Simulation summary

1. AlRh (I4$_{1}$/amd), same cell size and shape as AlCu: DFT (r2SCAN) average nearest-neighbor distance 2.607 Å, average nearest-neighbor distance at the 12-coordinate Rh site 2.653 Å
2. MgHg$_{2}$ZnTe$_{4}$ (P3m1): evGW0@r2SCAN theoretical minimum direct band gap 0.888 eV
3. cubic cadmium sulphide (F$\bar{4}$3m): OFR2 volume per atom 25 Å^3/atom; vs lab value: volume = 24.81 Å³/atom (diffraction)
4. Au$_{3}$Cu$_{5}$ (Cmmm), at a pressure of 12 GPa: DFT (r2SCAN) (remark: without LO-TO splitting) highest-frequency Γ mode without LO–TO splitting 241 cm⁻¹
5. BaSr$_{5}$Si$_{2}$O$_{10}$ (Fmm2), -2.4% equibiaxial strain in (001): PET-OMAD-S (machine-learned potential) E(ε) − E(0) 8.600 meV/atom, mean in-plane stress σ$_{∥}$ (positive = tensile) -4.096 GPa
6. CsCl-type HfNi: DFT (LDA) average DOS within approximately ±0.2 eV of the Fermi level 0.881 states/eV per atom, Fermi-surface average of v$_{F}$ 5.036 10⁵ m/s
7. Ag$_{2}$Au$_{2}$SeS (Pm): hybrid DFT (HSE06) theoretical bandgap energy 1.6 eV
8. Hg$_{3}$MgSeTe$_{3}$ (Pmm2): DFT-PBEsol theoretical bandgap energy 0.0 eV
9. SnGe$_{2}$Si$_{5}$ (P$\bar{4}$2m): r2SCAN0 theoretical bandgap energy 1.4 eV
10. Sc$_{3}$InO$_{6}$ (P$\bar{3}$m1): DFT-PBEsol theoretical bandgap energy 2.8 eV
11. Nd2Ni2GeSi (P-6m2): PET-OMat-S (machine-learned potential) volume per atom 20 Å^3/atom
12. hexagonal InFeO$_{3}$, at a pressure of 3 GPa: DFT (LDA) (remark: not the ground state) average DOS within approximately ±0.2 eV of the Fermi level 0.721 states/eV per atom, spin polarization near the Fermi level -72.53 %, largest on-site spin moment 2.385 μB
13. InBN2 (P-4m2), +0.75% biaxial strain in the (110) plane: BLYP theoretical minimum direct band gap 0.935 eV
14. α-quartz germania (P3$_{1}$21), -3% equibiaxial strain in (0001): SG4 E(ε) − E(0) 6.162 meV/atom, mean in-plane stress σ$_{∥}$ (positive = tensile) -2.107 GPa
15. LiScNiGe (F$\bar{4}$3m): rVV10 hole effective mass (harmonic mean over directions) 0.376 mₑ, G$_{H}$ 62.77 GPa, Hill Young's modulus E$_{H}$ 155.2 GPa, elastic tensor component C$_{11}$ 154.6 GPa, elastic tensor component C$_{12}$ 69.86 GPa
16. WGe5C6 (C222), on the lattice of WSi5C6: PET-OMat-S (machine-learned potential) (remark: without LO-TO splitting) highest-frequency Γ mode without LO–TO splitting 840 cm⁻¹
17. LaY$_{3}$Sb$_{2}$Se$_{2}$ (Pm): PET-OMAD-S (machine-learned potential) volume per atom 27 Å^3/atom
18. As$_{2}$S$_{2}$Te (R3m): LAK (remark: doubtful: it includes the strain energy of another functional's geometry) ΔE$_{f}$ 0.1 eV per atom
19. Mo3WN4 (P-6m2), +1.6% uniaxial strain along [11-20]: DFT (r2SCAN) (remark: without LO-TO splitting) highest-frequency Γ mode without LO–TO splitting 586 cm⁻¹
20. NaLi$_{3}$Se$_{2}$ (P$\bar{4}$m2): DFT-PBEsol electron effective mass m* 0.27 mₑ
21. Sn$_{4}$S$_{7}$Se (R3m), at a pressure of 6 GPa: DFT (r2SCAN) unit-cell parameter a 7.179 Å, c-axis lattice parameter 17.45 Å, crystallographic density D$_{x}$ 4.976 g/cm^3, average nearest-neighbor distance 2.547 Å, min. Se–1NN distance 2.643 Å, maximum first-shell bond length around selenium 2.643 Å
22. rock-salt InN (Fm-3m), -2.4% biaxial strain in the (110) plane, other dimensions held: GFN1-xTB (tight binding) lowest ω$_{opt}$(Γ) (< 0 if imaginary) 268.6 cm⁻¹
23. SrPb2O2F2 (C2/m): rVV10 (remark: without LO-TO splitting) highest-frequency Γ mode without LO–TO splitting 418 cm⁻¹
24. Ba$_{2}$ZnCdSn$_{2}$ (C2/m): HISS (remark: doubtful: the cell and its end members may not have kept one structure) mixing energy relative to BaZnSn and BaCdSn in the P63/mmc structure 4.433 meV/atom
25. SrCaIr4Ge4 (Cmmm), +1.5% biaxial strain in the (001) plane: DFT-PBEsol average DOS within approximately ±0.2 eV of the Fermi level 0.275 states/eV per atom, E(ε) − E(0) 6.269 meV/atom, mean in-plane stress σ$_{∥}$ (positive = tensile) 3.593 GPa
26. Zr$_{2}$AuAg (Pmmm), same cell size and shape as Zr$_{2}$AuZn: DFT-PBEsol theoretical bandgap energy 0.0 eV
27. CaLuZn (I4mm): DFT-PBEsol volume per atom 26 Å^3/atom
28. gallium (R$\bar{3}$m), at a pressure of 3 GPa: DFT (r2SCAN) unit-cell parameter a 6.879 Å, crystallographic density D$_{x}$ 5.618 g/cm^3, average nearest-neighbor distance 2.477 Å, min. Ga–1NN distance 2.369 Å, maximum first-shell bond length around gallium 2.644 Å, relative volume change -4.889 %; vs lab value: Ga (Cmce) at ambient pressure: density = 5.93 g/cm³ (293 K)
29. AgCuIn$_{2}$Te$_{4}$ (I$\bar{4}$), at a pressure of 4 GPa: PBEsol+D3 volume per atom 28 Å^3/atom
30. BaPdGa (P$\bar{6}$m2): DFT (r2SCAN) (remark: without LO-TO splitting) highest-frequency Γ mode without LO–TO splitting 179 cm⁻¹
31. magnesium aluminate spinel (Fd$\bar{3}$m), uniaxial strain ε = -1.5% along [111]: DFT-PBEsol lowest ω$_{opt}$(Γ) (< 0 if imaginary) 251.7 cm⁻¹, isotropic average of the lattice thermal conductivity tensor at 300 K 36.13 W/(m·K), κ$_{L}$ (⊥ c, 300 K) 35.57 W/(m·K), lattice thermal conductivity κ$_{L}$ along c at 300 K 37.23 W/(m·K), directionally averaged lattice thermal conductivity at 300 K without isotope scattering 36.55 W/(m·K); vs lab value: unstrained MgAl2O4 (Fd-3m): thermal conductivity = 15 W/(m K) (ceramic); unstrained MgAl2O4 (spinel, Fd-3m): thermal conductivity = 14.6 W/(m K) (300 K), thermal conductivity = 0.15 W/(cm K) (single crystal, 298 K)
32. GaAl$_{3}$N$_{3}$P (Cm), +3% equibiaxial strain in (010): DFT (r2SCAN) volume per atom 13 Å^3/atom